## SnIr2Zr2 [P4/mbm, no. 127]
DFT (r2SCAN) results
ΔE vs. competing phases: 62 meV atom⁻¹

## sodium antimony disulfide (NaSbS2) [Fdd2, no. 43]
r2SCAN+rVV10 results
cell volume per atom: 23.1 Å³/atom
experimental value: NaSbS2 (P-1): volume = 23.95 Å³/atom (diffraction)

## SnCuHf [P63mc, no. 186]
DFT (PBE) results
B_0: 108 GPa

## OsV2N [P-6m2, no. 187]
DFT (r2SCAN) results
maximum local moment m_max: 0.40 Bohr magnetons
magnetization: 0.00 T
unsigned degree of spin polarisation at E_F: 0.0 %
lowest energy among non-FM spin configurations, referenced to FM: -4.1 meV per magnetic atom

## KTO (KTaO3) [Pm-3m, no. 221]
hybrid DFT (HSE06) results
cell volume per atom: 12.7 Å³/atom
experimental value: volume = 12.69 Å³/atom (298 K, diffraction)

## magnesium oxide (MgO)
hybrid DFT (HSE06) results
calculated electronic band gap: 6.54 eV
experimental value: band gap = 7.7 eV (rock salt)

## TiFeBe4 [P-3m1]
DFT (r2SCAN) results
maximum local moment m_max: 2.35 Bohr magnetons
magnetization: 0.16 T
unsigned degree of spin polarisation at E_F: 10 %
lowest energy among non-FM spin configurations, referenced to FM: -36 meV per magnetic atom

## flinkite (Mn3AsO8H4)
PBEsol+DMFT at 600 K, paramagnetic results
highest DMFT-calculated instantaneous local moment along the quantization axis: 4.87 Bohr magnetons
max. long-lived local moment m_z (DMFT, PM phase): 4.9 Bohr magnetons
calculated energy gap of the paramagnetic state from dynamical mean-field theory: 3.1 eV

## MnPbF6 [R-3, no. 148]
r2SCAN+U results
calculated density: 5.36 g cm⁻³

## Hg2BaP2 [I41/amd, no. 141]
DFT (r2SCAN) results
modulus of rigidity (G): 13 GPa
Young's modulus: 35 GPa

## Ti3Bi [Cmcm]
DFT (r2SCAN) results
calculated density: 7.83 g cm⁻³
ΔE vs. competing phases: 30 meV atom⁻¹
cohesive energy: 4.24 eV per atom
N(E_F): 0.92 per eV per atom

## Zn(OH)2 [Pmn21]
DFT (r2SCAN) results
calculated E_g^dir: 2.76 eV

## VLi8O6 [R-3, no. 148]
DFT (r2SCAN) results
E_form: -2.17 eV per atom

## Ag3Cs3C16Cl6 [Pc, no. 7], no spin
r2SCAN+rVV10 results
E_form: -0.60 eV per atom

## bornhardtite (tricobalt tetraselenide)
DFT (r2SCAN) results
calculated electronic band gap: 0.34 eV

## TaK2CsS4 [Cmc21, no. 36]
DFT (r2SCAN) results
cell volume per atom: 32.3 Å³/atom

## ordered Rb0.2Na0.2Li0.6Br [P21, no. 4]
DFT (r2SCAN) results
total magnetic moment per atom: 0.00 μB per atom

## LiEuOTe [P4/nmm]
DFT (PBEsol) results
f → unoccupied band transition energy within Hubbard-I: 8.2 eV

## FeSbO3 [P2/c, no. 13]
the learned potential PET-OMATPES, at its own relaxed structure and not DFT's results
volume after relaxation with a machine-learning potential only: 15.08 Å³/atom
ML-potential formation energy at its own relaxed geometry: -1.374 eV per atom
E_hull (ML potential only, no DFT relaxation): 113 meV atom⁻¹

## OsFeBa2O6 [R-3m, no. 166]
DFT (r2SCAN) results
cell volume per atom: 13.7 Å³/atom

## Gd2Zn2O2S3 [I-4m2]
DFT (PBE) results
total magnetic moment per atom: 0.00 μB per atom

## Cs3ICl2 [P4/mmm, no. 123]
r2SCAN+rVV10 results
E_form: -2.14 eV per atom

## Ba2Mn2Sb2O [P63/mmc]
r2SCAN+rVV10 results
cell volume per atom: 27.1 Å³/atom
experimental value: volume = 27.50 Å³/atom (diffraction)

## Cs2PbI4 [Fd-3m]
DFT (PBE) results
cell volume per atom: 63.0 Å³/atom

## barium yttrium ruthenate (Ba2YRuO6) [Fm-3m, no. 225]
hybrid DFT (HSE06) results
E_form: -2.56 eV per atom

## cesium beryllium phosphate (CsBePO4) [P-3m1, no. 164]
DFT (r2SCAN) results
calculated density: 4.01 g cm⁻³
cohesive energy: 5.41 eV per atom

## manganese bromide (MnBr2) [P-3m1, no. 164]
r2SCAN+U+rVV10 results
calculated density: 4.42 g cm⁻³
ΔE vs. competing phases: -332 meV atom⁻¹
experimental value: density = 4.385 g/cm³ (298 K, specific gravity 25/4 C)

## La2CuO4 [P4/nmm]
DFT (r2SCAN) results
cell volume per atom: 14.0 Å³/atom
experimental value: La2CuO4 (Cmce): volume = 13.58 Å³/atom (diffraction)

## Ni2EuP2 [I4/mmm, no. 139]
DFT (PBE) results
total magnetic moment per atom: 0.00 μB per atom

## Al2BeSeS3 [Pmn21, no. 31]
r2SCANh results
cell volume per atom: 19.6 Å³/atom

## Sn3CuZr5 [P63/mcm, no. 193]
DFT (PBEsol) results
calculated density: 7.87 g cm⁻³
N(E_F): 0.76 per eV per atom

## Ba3PbHf2O9 [P-3m1]
r2SCANh results
E_form: -3.08 eV per atom